Simulation summary

Ti2Cu3 [I4/mmm] by DFT (PBEsol) → volume 13 Å³/atom; vs measured: volume 13.77 Å³/atom (diffraction)
NbMo2O6 [P42/mnm], (100) biaxial strain, ε = +1.5% by DFT (r2SCAN) → volume 12 Å³/atom